Computed values

AM05 predicts that a neutral Pd-on-Zn antisite in PdZnAl4 (space group I222) (under -1.2% of biaxial strain in the (100) plane, 24-atom cell) has a density of states within about 0.4 eV of the Fermi energy of 0.353 states/eV per atom.
PBEsol predicts that the (11-20) surface of ZrTiN2 (space group P-6m2) (7.6 Å film) has a density of states within about 0.2 eV of the Fermi energy of 0.560 states/eV per atom.
r2SCAN gives the (100) surface plane of monoclinic Sr<sub>4</sub>CuCoN<sub>4</sub> (space group C2/m) (slab thickness = 6.2 Å) a mean nearest-neighbor separation of 2.106 Å, a geometric slab thickness excluding atomic radii of 3.817 Å and a minimum interatomic distance of 1.668 Å.
r2SCAN gives a neutral tellurium-on-cadmium antisite defect in rhombohedral PbCdTe<sub>2</sub> (space group R-3m) (relative to the pure elements, supercell of 28 atoms) a defect formation enthalpy ΔH<sub>f</sub> of 2.02 eV.
HSEsol gives the (001) surface of W2MoSi6 (space group C222) (6.6 Å film) a workfunction of 4.43 eV.
PBEsol gives the (110) surface plane of bcc Mo (slab thickness = 19.9 Å) a workfunction of 4.68 eV. Experimentally, the (110) surface of Mo (Im-3m) has a work function of 4.95 eV ((110) face).
LDA predicts that a silver-for-cadmium substitution in rhombohedral CdAl<sub>2</sub>SO<sub>3</sub> (space group R-3m) (1 out of 4) has a calculated largest spacing between adjacent energy levels near the Fermi level of 1.218 eV and a calculated HOMO-LUMO gap of 0.000 eV.
LAK predicts that a neutral vacancy on the aluminum sublattice (site 5 of 5) in monoclinic InAl<sub>5</sub>N<sub>6</sub> (space group Cm) (supercell size: 36 atoms) has a total spin magnetic moment of the cell of 3 μB and a maximum spin magnetic moment on a single atom of 0.511 μB.
r2SCAN+D3(BJ) predicts that orthorhombic TaIrO<sub>4</sub> (space group Pmn2<sub>1</sub>) has a density of states within about 0.4 eV of the Fermi energy of 0.298 states/eV per atom.
PBEsol gives the (110) surface of anatase TiO2 (space group I41/amd) (6.6 Å film) a VBM depth below vacuum of 6.47 eV. Measurements on TiO2 (anatase, I41/amd) find an ionisation energy of 7.3 eV (valence band maximum relative to vacuum).
rev-vdW-DF2 gives a sheet of monoclinic WSeS (space group C2/m) (2-layer) a calculated minimum direct band gap of 1.561 eV. When WSeS (alloy, P63/mmc) is measured, the optical gap is 1.77 eV (1 layer, micro-photoluminescence peak).
r2SCAN predicts that orthorhombic AlIn<sub>2</sub>GaTe<sub>4</sub> (space group I222) (remark: doubtful: the cell and its end members may not have kept one structure) has a mixing energy relative to In<sub>3</sub>GaTe<sub>4</sub> and Al<sub>3</sub>GaTe<sub>4</sub> in the I-42m structure of 69.46 meV per atom.
revPBE predicts that tetragonal BaPbZr<sub>2</sub>O<sub>6</sub> (space group P4/mmm) has a calculated energy gap of 3.31 eV.
PBEsol predicts that the (110) surface of CsCl-type LiAg (space group Pm-3m) (17.6 Å film) has a surface energy γ of 0.75 J/m².
PBE+rVV10L gives the (001) surface plane of cubic LuN (space group Fm-3m) (slab thickness = 9.5 Å) a VBM depth below vacuum of 3.38 eV.
r2SCAN predicts that rhombohedral Ga<sub>6</sub>AlP<sub>2</sub>As<sub>5</sub> (space group R3m) has a formation energy from the elements of -0.49 eV atom⁻¹.
PBEsol predicts that FeB-type YNi has a unit-cell parameter a of 7.064 Å, a unit-cell parameter b of 4.058 Å, a unit-cell parameter c of 5.406 Å, a calculated density of 6.327 g/cm³, a mean nearest-neighbor separation of 2.655 Å and a minimum interatomic distance of 2.471 Å. In the lab, it shows a = 7.156, b = 4.124, c = 5.515 Å (diffraction, on the paper's own axes).
SevenNet-0 (machine-learned potential) gives a neutral interstitial hydrogen atom in diamond cubic Si (space group Fd-3m) (relative to the pure elements, supercell of 32 atoms) a defect formation enthalpy ΔH<sub>f</sub> of 0.86 eV.
PBE gives the (010) surface of VWGe2Si2 (space group Cmmm) (16.1 Å film) a density of states within about 0.2 eV of the Fermi energy of 0.494 states/eV per atom.
r2SCAN predicts that orthorhombic ordered TiSi<sub>0.5</sub>Ge<sub>0.5</sub> (space group Pmmm) (with -1.2% equibiaxial strain parallel to (100) in the ordered crystal's frame) has a density of states within about 0.4 eV of the Fermi energy of 0.568 states/eV per atom.
PBE predicts that a neutral germanium-on-tin antisite defect in trigonal Ge<sub>2</sub>Sn (space group P-3m1) (in the tin-rich limit, using a cell of 24 atoms) has a defect formation enthalpy ΔH<sub>f</sub> of -0.35 eV.
PBEsol predicts that the (0001) surface plane of rhombohedral Gd<sub>2</sub>O<sub>3</sub> (space group R-3c) (slab thickness = 10.1 Å) has a maximum spin magnetic moment on a single atom of 6.781 μB.
PBE predicts that Bi substituting for Hf in Mg2GeHfO6 (space group R3) (1 in 4) has a total spin magnetic moment of the cell of 1 μB and a maximum spin magnetic moment on a single atom of 0.189 μB.
PBE gives the (110) surface plane of B2 HfCo (slab thickness = 11.2 Å) (remark: doubtful) a net spin moment of 0.00 μ_B/atom.